DFT results

- Zn₂CrP₂O₉ in C2: PBE+U largest atomic spin magnetic moment 2.230 Bohr magnetons
- Mg2ZrSnO6 in Fm-3m: GGA-PBE conduction-band effective mass 0.25 m₀
- MgZn₆O₇ in Imm2, (001) plane strained biaxially by +3%: MACE-MPA-0 (machine-learned potential) strain energy per atom 6.461 meV per atom, direction-averaged in-plane stress σip (positive for tension) 2.690 GPa
- ordered PbS₀.₅Se₀.₅ in R3̄m: GGA-PBE calculated direct gap Eg,dir 0.466 eV; vs experimental value: PbS0.5Se0.5 (alloy, Fm-3m): band gap 0.33 eV (300 K)
- ZrTiH2 in Pmmm, +1% uniaxial strain along [010]: GGA-PBEsol lattice parameter along the a axis 3.020 angstrom, unit-cell parameter b 3.130 angstrom, c-axis lattice parameter 4.741 angstrom, mass density 5.228 g/cm3, mean nearest-neighbour (NN) spacing 1.906 angstrom, shortest Zr nearest-neighbour distance 2.015 angstrom
- LiLa₂FeO₆ in R3̄, (0001) biaxial strain, ε∥ = +2.4%, ε⊥ = 0: HSE (remark: doubtful: the step to a band edge, which was taken from another method's bands, may not hold here) calculated band-gap energy 2.5 eV
- HfVO₄ in Pc: GGA-PBEsol shortest Hf nearest-neighbour distance 2.032 angstrom, longest Hf–X distance (X = first-shell neighbor) 2.236 angstrom
- Fe₄Co₃Ni in Im3̄m: MEAM (force field) B0 211 GPa